DFT results

PbCl2, sheet, +1.5% biaxial strain in its plane; PBE; wavenumber of the lowest-lying optical phonon at the Brillouin zone centre (negative if imaginary): 70.39 cm-1
cubic AlBiY$_{2}$O$_{6}$ [Fm$\bar{3}$m]; PBEsol; calculated minimum direct energy gap: 1.740 eV
cubic perovskite CaSnO3 [Pm-3m]; optB88-vdW; V/N: 13.5 Å3/atom; vs observed: volume = 12.28 Å³/atom (diffraction)
cubic PtTaSi [F$\bar{4}$3m]; PBE; V/N: 18.0 Å3/atom
CoZnOTe [R3m]; PBE; formation energy per atom: -0.49 eV per atom
Al2PAs [F-43m]; SevenNet-l3i5 (machine-learned potential); V/N: 22.0 Å3/atom
tetragonal NbTi$_{2}$CN$_{2}$ [I4mm]; PBEsol; out-of-plane (c-axis) ρλ product: 16.66 10⁻¹⁶ Ω m²
monoclinic Ni$_{2}$BaAs$_{2}$ [C2/m], +1.6% biaxial strain in the (001) plane, other dimensions held; WC; average DOS within approximately ±0.2 eV of the Fermi level: 0.692 states/eV per atom
WO3 [Pm-3m], +1.6% uniaxial strain along [001]; LDA; ρ$_{calc}$: 6.996 g/cc; nearest-neighbor distance averaged over all atoms: 1.899 Å; distance from tungsten to the closest atom in its first coordination shell: 1.891 Å; maximum distance from W to its first-shell neighbors: 1.923 Å; avg. transverse strain ε$_{T}$: -0.104 %; vs observed: unstrained WO3 (α): density = 7.29 g/cm³ (theoretical (fully dense) density)
orthorhombic ordered W$_{0.5}$Mo$_{0.5}$N [Pmm2]; r²SCAN+rVV10; V/N: 10.1 Å3/atom
trigonal ordered GaTe$_{0.25}$Se$_{0.25}$S$_{0.5}$ [P3m1]; SevenNet-l3i5+D3(BJ) (machine-learned potential); formation energy per atom: -0.53 eV per atom
trigonal ZrMo$_{2}$N$_{3}$ [P$\bar{3}$m1]; PET-MAD-S 1.6 (machine-learned potential); V/N: 10.6 Å3/atom